Calculated properties

| Crystal | Space group | Case | Functional | Remark | Maximum zone-center phonon frequency (no LO-TO splitting) [cm^-1] | lab value |
|---|---|---|---|---|---|---|
| fluorite-type CoSi2 | Fm-3m | +2.4% uniaxial strain along [111] | CHGNet 0.3.0 (machine-learned potential) | without LO-TO splitting | 235 | - |
| MoSe₂ | - | 2D sheet, +1% in-plane biaxial strain | GFN1-xTB (tight binding) | without LO-TO splitting | 298 | - |
| Lu₂MgO₄ | I4/mmm, #139 | - | SevenNet-l3i5 (machine-learned potential) | without LO-TO splitting | 894 | - |
| Pb₃SnC₂Ge₂ | P3m1, #156 | - | PET-OMat-S (machine-learned potential) | without LO-TO splitting | 449 | - |
| cuprite-type Ag₂O | - | under +3.6% shear between [001] and [110] | PBEsol | without LO-TO splitting | 568 | unstrained Ag2O (Pn-3m): highest zone-centre phonon = 540 cm⁻¹ (powder, 300 K, far-infrared absorption) |
| CuAu-ordered Ga₀.₅Al₀.₅N | - | - | MACE-MPA-0+D3(BJ) (machine-learned potential) | without LO-TO splitting | 712 | - |
| Ga4TeSeS2 | P3m1 | - | LDA | without LO-TO splitting | 327 | - |
| ordered Sn₀.₇₅Si₀.₂₅C | P4̄3m, #215 | - | PET-OMat-S (machine-learned potential) | without LO-TO splitting | 661 | - |
| hexagonal Li₃P | P6₃/mmc, #194 | -0.5% isotropic strain within the (112̄0) plane | PBEsol | without LO-TO splitting | 496 | - |
| VHf₅C₄ | P3̄m1, #164 | - | PET-OMat-S (machine-learned potential) | without LO-TO splitting | 636 | - |
| ordered In₀.₅Ga₀.₅N | P4̄m2, #115 | -1% isotropic strain within the (001) plane | GFN1-xTB (tight binding) | without LO-TO splitting | 444 | - |
| NbAlO₄ | Cmmm, #65 | +2% biaxial strain in (001), no Poisson relaxation | PBE | without LO-TO splitting | 750 | - |